With HSE06 hybrid DFT, we obtain for InGaAlAs₃ (space group P3m1, #156) a computed direct band gap of 0.523 eV. Calculations on PbSnO₃ (space group P4mm, #99) (on the lattice of PbTiO3) with PBE0 yield a computed direct band gap of 4.865 eV. Experiment gives unstrained PbSnO3 (Fd-3m) a band gap of 2.8 eV (powder, UV-vis diffuse reflectance). Calculations on MgB2ZrO6 (space group R-3) (on the lattice of MgB2TiO6) with GGA-PBE yield a computed direct band gap of 4.495 eV. Calculations on a free-standing 2D crystal of ordered PbS₀.₅Se₀.₅ (-1.5% biaxial strain in its plane) with GLLB-SC yield a computed direct band gap of 2.238 eV. With r2SCAN0, we obtain for Ge₂ZrTiO₆ (space group P4mm, #99) a computed direct band gap of 4.979 eV. Calculations on NbOI2 (space group C2) (-1% uniaxial strain along [001]) with optB86b-vdW yield a computed direct band gap of 0.787 eV. With HSE06@PBE, we obtain for ordered GaTe₀.₅Se₀.₅ (space group P6̄m2, #187) a computed direct band gap of 0.750 eV. When GaTe0.5Se0.5 (alloy, monoclinic, C2/m) is measured, the band gap is 1.8 eV (nanostructure, photoluminescence). With GW (G0W0 from PBEsol), we obtain for half-Heusler TiCoSb (space group F-43m) (-3% biaxial strain in the (111) plane) a computed direct band gap of 2.085 eV.